Q: What does PBEsol give for a two-dimensional (2D) nanosheet of Pd2TeSeS2 (biaxial in-plane strain ε = -1%) (remark: doubtful)?
A: The ionization potential (IP) is 5.26 eV.

Q: What does HSE06@PBE give for a two-dimensional (2D) nanosheet of bismuth telluride (uniaxial ε = +1% along the shortest lattice translation)?
A: The calculated Eg is 1.39 eV.

Experiment gives unstrained As2Se3 (phase not stated) a smallest direct gap of 2.2 eV (single crystal, optical absorption and photoconduction).
Task: estimate the HSE06@PBE result for As2Se3 (C2/m) (+3% biaxial strain in the (100) plane).
Answer: calculated smallest valence-to-conduction band gap at the same k-point 0.997 eV

When K2NiAs2 (Cmcm) is measured, the volume is 26.32 Å³/atom (diffraction).
Q: What does LDA give for K2NiAs2 (Cmcm)?
A: The cell volume per atom is 24.3 Å³ per atom.

Q: What does PBEsol give for SiSn (Imm2)?
A: The Debye temperature from elastic constants is 305.4 K.

Q: What does HSE06@PBE give for a two-dimensional (2D) nanosheet of Sb2SeTe2 (biaxial in-plane strain ε = -0.5%) (remark: doubtful)?
A: The electron affinity is 4.49 eV.

Q: What does PBEsol give for Cu4In3ScO8 (P2/m) (remark: without LO-TO splitting)?
A: The highest phonon wavenumber at q = 0 (without LO–TO splitting) is 719 1/cm.

Task: estimate the HSE06@PBE result for PbZrO3 (Pnma).
Answer: calculated Eg 3.79 eV

Q: What does MACE-MPA-0 (machine-learned potential) give for HfTi3Si4 (Pmmm) (-1.5% uniaxial strain along [001])?
A: The cell volume per atom is 15.3 Å³ per atom.

Q: What does SevenNet-l3i5 (machine-learned potential) give for Sn2Si3C2Ge3 (R3m) (remark: doubtful: it relaxed to a cell whose proportions differ from the given one's by over 8%)?
A: The C44 is 15.65 GPa.

Task: estimate the LDA result for Cu2AlGaO4 (P-3m1) (remark: doubtful).
Answer: hole effective mass mh* harmonically averaged over directions 2.088 m₀

Q: What does MACE-MPA-0 (machine-learned potential) give for HfSiN2O (P21)?
A: The G_Hill is 32.52 GPa, the Young's modulus (Voigt–Reuss–Hill average) is 81.14 GPa, the ν_VRH is 0.247, the longitudinal acoustic velocity (polycrystalline average) is 4.262 km/s, the transverse sound velocity vt of the polycrystalline aggregate is 2.469 km/s and the Debye temperature from elastic constants is 326.5 K.

Experimentally, Si0.5Ge0.5 (alloy, amorphous) has an optical gap of 1.45 eV (film, hydrogenated a-Si,Ge:H, about 50 at.% Ge, glow discharge, Tauc plot).
Q: What does GW (G0W0 from PBE) give for zinc blende SiGe ((001) biaxial strain, ε = +1.5%)?
A: The calculated Eg is 0.74 eV.

Task: estimate the r2SCAN result for OsRuB4 (Pmm2).
Answer: near-Fermi-level density of states (DOS, window half-width ≈ 0.2 eV) 0.190 states/eV per atom

Task: estimate the HSE06@PBE result for ZrPtS4 (C2/m) ((100) plane strained biaxially by +1.5%, remaining dimensions unchanged).
Answer: calculated Eg 1.14 eV

Q: What does MACE-MPA-0 (machine-learned potential) give for MnCrB7C (Pm)?
A: The lowest optical-branch frequency at the BZ center (negative for an imaginary mode) is 178.3 1/cm.

Q: What does MACE-MPA-0 (machine-learned potential) give for Ga3AlN4 (R-3m)?
A: The bulk modulus is 212 GPa.

Q: What does HSE06@PBE give for a sheet of MoS2?
A: The calculated smallest valence-to-conduction band gap at the same k-point is 2.389 eV.

Q: What does PBE give for HfTaFe4 (P-3m1)?
A: The maximum spin magnetic moment on a single atom is 1.660 μB.

Q: What does PBEsol give for Mo2N (R-3m) (+1.12% shear strain between [0001] and [1-100])?
A: The nearest-neighbor distance averaged over all atoms is 2.121 Å, the shortest bond length from N to its first coordination sphere is 2.121 Å and the largest N–ligand distance in the first coordination shell is 2.127 Å.

Q: What does PBEsol+D3(BJ) give for sinoite (disilicon dinitride oxide) ((001) biaxial strain, ε = -1.6%) (remark: doubtful)?
A: The hole effective mass mh* harmonically averaged over directions is 1.839 m₀.

Task: estimate the PBE result for calcite-type indium borate (R-3c) ((0001) biaxial strain, ε = -0.5%).
Answer: total energy per atom referenced to zero strain 0.496 meV per atom and ⟨σ∥⟩ (tension positive) -1.479 GPa

Task: estimate the optB86b-vdW result for In3AlGa2P6 (P31m) ((0001) biaxial strain, ε = +1%).
Answer: conduction-band effective mass 0.14 m₀

Q: What does RPBE give for trirutile-type lithium hexafluoromolybdate(IV)?
A: The calculated Eg is 0.00 eV.

Task: estimate the PET-OMat-S+D3(BJ) (machine-learned potential) result for MgZnSiGeO6 (R3) ((0001) biaxial strain, ε = -1.5%).
Answer: cell volume per atom 9.3 Å³ per atom

Q: What does rigid-ion Morse (force field) give for BaCaTi2O6 (Fm-3m) ((001) biaxial strain, ε = -2.4%)?
A: The cell volume per atom is 11.9 Å³ per atom.

Q: What does PBEsol give for ZnNi2O4 (I41/a)?
A: The cell volume per atom is 9.7 Å³ per atom.

Task: estimate the LDA result for SnGeTe2 (Cm) (strained +2.4% in shear between [001] and [010]).
Answer: total energy per atom referenced to zero strain 1.989 meV per atom and shear stress 0.936 GPa

Q: What does LDA give for Sn (Pm-3m)?
A: The near-Fermi-level density of states (DOS, window half-width ≈ 0.2 eV) is 0.555 states/eV per atom and the average Fermi velocity is 13.52 10⁵ m/s.

Task: estimate the PET-OMat-S (machine-learned potential) result for CuNi3Sn2Bi (Cm).
Answer: G_Hill 30.35 GPa, Young's modulus (Voigt–Reuss–Hill average) 82.36 GPa, ν_VRH 0.357, longitudinal acoustic velocity (polycrystalline average) 3.830 km/s, transverse sound velocity vt of the polycrystalline aggregate 1.808 km/s and Debye temperature from elastic constants 233.2 K

Task: estimate the r2SCAN result for a two-dimensional (2D) nanosheet of HfTaSe4.
Answer: electron work function 4.94 eV

Task: estimate the PBEsol result for BaAlGeH (P3m1) (-2.25% [0001] uniaxial strain, lateral dimensions fixed).
Answer: lowest optical-branch frequency at the BZ center (negative for an imaginary mode) 113.0 1/cm